Simulation summary

SnO2 in Fd-3m, (001) surface, 9.0 Å film; HSE06@PBE; calculated min. direct gap 2.665 eV [experiment: bulk SnO2 (P42/mnm): band gap = 3.3 eV (powder, diffuse-reflectance absorption edge)]
As2Ga3P in #20; HISS+SOC; calculated min. direct gap 2.050 eV
GeS2Se4Sn2 in #12, sheet, N = 2 layers; HISS; calculated min. direct gap 1.377 eV
CF2N2Sr2 in #164; GW (G0W0@r2SCAN); calculated min. direct gap 5.814 eV
In2P2Sr in #166, (11-20)-oriented surface, 4.1 Å thick; r2SCAN+D3(BJ)-ATM; calculated min. direct gap 1.363 eV
S3SeSnTi in #8, sheet, N = 2 layers; HISS; calculated min. direct gap 1.617 eV
Hf3S5Te in #157, sheet, N = 4 layers; HSE12; calculated min. direct gap 2.272 eV
Hf2Mg3N6Ti in #12, (100)-oriented surface, 13.2 Å thick; HSEsol; calculated min. direct gap 1.986 eV